GGA-PBE predicts that the Ru-Ir-Cu-Pt compound RuIrCuPt (P4mm, no. 99) has a volume per atom of 14.0 Å^3/atom.

GGA-PBE gives TaNbN$_2$ (tantalum niobium nitride) (Pmm2, no. 25) a volume per atom of 10.9 Å^3/atom.

Measurements on unstrained SiC (24-layer polytype, R3m) find a volume of 10.37 Å³/atom (diffraction). Tersoff (force field) gives SiC (P3m1) (+1% uniaxial strain along [1-100]) a volume per atom of 10.6 Å^3/atom.

Measurements on Au (Fm-3m) find a volume of 16.88 Å³/atom (293 K, diffraction). GGA-PBEsol predicts that bcc Au (remark: doubtful) has a volume per atom of 17.0 Å^3/atom.

PET-OMat-S (machine-learned potential) gives Hf$_2$CN (P4/mmm, no. 123) a volume per atom of 12.1 Å^3/atom.

LDA gives Ta$_6$SnSb (tantalum tin antimonide) (Pm-3, no. 200) a volume per atom of 17.6 Å^3/atom.

WC gives B$_6$P (R-3m, no. 166) a volume per atom of 8.7 Å^3/atom.

When PdAsSe (P213) is measured, the volume is 18.87 Å³/atom (diffraction). GGA-PBEsol predicts that PdAsSe (P213) has a volume per atom of 18.7 Å^3/atom.

PET-MAD-S 1.6 (machine-learned potential) predicts that rock-salt SrTe (at p = 2 GPa) has a volume per atom of 35.6 Å^3/atom.

When LaSb (Fm-3m) is measured, the volume is 34.35 Å³/atom (diffraction). GGA-PBE gives rock-salt LaSb a volume per atom of 35.1 Å^3/atom.

GGA-PBE predicts that CuAgI2 (P-4m2) has a volume per atom of 32.3 Å^3/atom.

PET-MAD-S 1.6 (machine-learned potential) predicts that NaAlGa (P4/nmm) has a volume per atom of 21.4 Å^3/atom.

Experiment gives CdS (F-43m) a volume of 24.81 Å³/atom (diffraction). LDA gives zinc-blende CdS (F-43m) a volume per atom of 24.1 Å^3/atom.

SevenNet-l3i5 (machine-learned potential) gives ScAlN$_2$ (scandium aluminum nitride) (P3m1, no. 156) (biaxially strained by +2.4% in the (0001) plane) a volume per atom of 12.7 Å^3/atom.

In the lab, Sr3PbO (Pm-3m) shows a volume of 27.32 Å³/atom (diffraction). GGA-PBEsol gives antiperovskite Sr$_3$PbO (Pm-3m, no. 221) a volume per atom of 26.9 Å^3/atom.

Experiment gives unstrained ZnO (P63mc) a volume of 11.90 Å³/atom (298 K, diffraction). GGA-PBEsol predicts that zincite (ZnO) (biaxially strained by +1% in the (0001) plane) has a volume per atom of 11.9 Å^3/atom.

As measured, Cs2AgBiCl6 (Fm-3m) has a volume of 31.43 Å³/atom (293 K, diffraction). GGA-PBEsol gives Cs$_2$AgBiCl$_6$ double perovskite a volume per atom of 30.4 Å^3/atom.

PET-OMAD-S (machine-learned potential) predicts that GaAlSb$_2$ (gallium aluminum antimonide) (P3m1, no. 156) has a volume per atom of 28.8 Å^3/atom.

GGA-PBEsol predicts that NaMgGe (sodium magnesium germanide) (P4/nmm, no. 129) has a volume per atom of 23.3 Å^3/atom.

GGA-PBEsol gives In$_4$P$_3$Bi (P-43m, no. 215) a volume per atom of 28.2 Å^3/atom.

As measured, unstrained GeO2 (P42/mnm) has a volume of 9.20 Å³/atom (diffraction). GGA-PBE predicts that rutile GeO$_2$ (biaxially strained by +1.5% in the (001) plane) has a volume per atom of 10.0 Å^3/atom.

Measurements on ZnSe (F-43m) find a volume of 22.55 Å³/atom (diffraction). r²SCAN+D3(BJ) gives rock-salt ZnSe a volume per atom of 18.4 Å^3/atom.

As measured, unstrained PtAl2 (Fm-3m) has a volume of 17.20 Å³/atom (diffraction). GGA-PBE gives CaF2-type PtAl$_2$ (biaxially strained by +2.4% in the (110) plane) a volume per atom of 17.8 Å^3/atom.

When LaAuGe (P63mc) is measured, the volume is 23.45 Å³/atom (diffraction). GGA-PBEsol predicts that LaAuGe (lanthanum gold germanide) (P6$_3$mc, no. 186) has a volume per atom of 23.0 Å^3/atom.